First-principles data

rosiaite (lead metaantimonate) | DFT-PBE | volume 15.3 Å³/atom [experimental value: volume 14.49 Å³/atom (diffraction)]
cubic CeOSe (F-43m) | DFT-PBE | calculated band gap 0.89 eV